Mn4Sn4O13 (space group F-43m, #216) | DFT-r2SCAN | magnetization M 0.5 μB per atom
cubic perovskite barium titanate | PBE0 | computed minimum direct band gap 4.014 eV; vs measured: band gap 3.41 eV (thermal gap from high-temperature equilibrium conductivity (above 600 C), conductivity minimum vs PO2)
HfSSe, atomically thin sheet, +2% equibiaxial in-plane strain | DFT (LDA) | ionization potential (IP) 6.2 eV
MnFeCo3Ni3 (space group P4mm, #99), uniaxially strained by -1% along [110] | DFT-PBEsol | V/N 10 Å^3/atom
LaYGa2O6 (space group R32) | DFT-PBE | D_calc 6.519 g/cm^3 | mean nearest-neighbour distance 2.061 Å | a 5.546 Å | unit cell dimension c 13.29 Å | average distance from the Ga site to its 6 nearest neighbors 2.003 Å
tin monosulfide (SnS), atomically thin sheet, +1.5% equibiaxial in-plane strain | DFT-r2SCAN (remark: doubtful: it relaxed to a cell whose proportions differ from the given one's by over 8%) | minimum optical phonon frequency ω_min at the Γ point (imaginary modes negative) 64.53 1/cm
ordered Zr0.5Ti0.5O2 (space group I-4m2, #119) | DFT-PBEsol | V/N 13 Å^3/atom
SrMn2Si2O8 (space group P1, #1) | PBE+U | a 5.088 Å | b-axis lattice constant 5.138 Å | unit cell dimension c 7.926 Å
nickel (Ni) (space group Fm-3m, #225), (001)-plane biaxial strain: +0.75% | SevenNet-0 (machine-learned potential) | strain energy 0.850 meV atom⁻¹ | average in-plane stress (σ_xx + σ_yy)/2 (tensile > 0) 1.653 GPa
In7AlN6Sb2 (space group Pm, #6) | DFT-r2SCAN | average distance from the N site to its 4 nearest neighbors 2.196 Å
Be2GaN2Cl (space group P-6m2, #187) | PET-OMAD-S+D3(BJ) (machine-learned potential) | V/N 10 Å^3/atom
sidorenkite (Na3MnCPO7), uniaxially strained by +2% along [001] | DFT-PBEsol | largest single-site spin moment (m_max) 4.474 Bohr magnetons | strain energy 1.388 meV atom⁻¹ | σ_uniaxial (tensile > 0) 1.949 GPa
V6O7F5 (space group Amm2, #38), Amm2 ordering, 62% unlike pairs | WC | electronic DOS in a window of about ±0.4 eV centered on the Fermi energy 0.510 states/eV per atom | spin polarization near the Fermi level 95.52 % | largest single-site spin moment (m_max) 1.548 Bohr magnetons
ordered Ga0.2Al0.8As (space group R3m, #160), (0001)-plane biaxial strain: +1.2% | DFT-PBE | V/N 24 Å^3/atom
Mn5Pd5B2 (space group I-4) | DFT-PBE | V/N 13 Å^3/atom
corderoite (Hg3S2Cl2) (space group I2_13, #199), at p = 4 GPa | DFT-r2SCAN | minimum optical phonon frequency ω_min at the Γ point (imaginary modes negative) 32.63 1/cm
Sr2OI2 (space group Cmmm, #65) | SevenNet-0+D3(BJ) (machine-learned potential) (remark: without LO-TO splitting) | top zone-centre optical mode 343 1/cm
HfZrGe2O8 (space group I-4, #82), (001)-plane biaxial strain: -2.25% | DFT-PBE | strain energy 16.21 meV atom⁻¹ | average in-plane stress (σ_xx + σ_yy)/2 (tensile > 0) -10.82 GPa
LiBiTi2O6 (space group P4/mmm, #123) | MACE-MPA-0 (machine-learned potential) | C44 60.98 GPa | polycrystalline Poisson's ratio ν (Hill average) 0.308 | longitudinal sound velocity v_l (polycrystalline) 6.824 km/s | v_t (polycrystal) 3.593 km/s | Θ_D (elastic) 525.6 K
La2YAl3O9 (space group P-3m1, #164), uniaxially strained by +0.8% along [11-20] | AM05 | electron band mass 0.51 m₀
SrPbTi2O6 (space group Pmm2, #25) | DFT-PBEsol (remark: doubtful: it includes the strain energy of another functional's geometry) | E_form -2.8 eV atom⁻¹
ordered Ta0.5Nb0.5N (space group P-6, #174) | PET-MAD-S 1.6 (machine-learned potential) | polycrystalline shear modulus in the Voigt-Reuss-Hill approximation 214.6 GPa | Young's modulus (Voigt–Reuss–Hill average) 512.1 GPa | highest Γ-point phonon frequency of the simulation cell 785.9 1/cm | energy per atom referenced to the P-62m atomic arrangement -0.495 meV atom⁻¹ | polycrystalline Poisson's ratio ν (Hill average) 0.193 | longitudinal sound velocity v_l (polycrystalline) 6.984 km/s
tetragonal SRO (space group I4/mcm, #140) | DFT-r2SCAN | magnetization M 0.4 μB per atom; vs measured: SrRuO3 (orthorhombic distorted perovskite (GdFeO3 type), Pnma): saturation moment per atom 0.28 μB (high-field magnetization)
W3MoSe3Te5 (space group Pm, #6), uniaxially strained by -0.8% along [010] | DFT-r2SCAN | computed electronic band gap 0.0 eV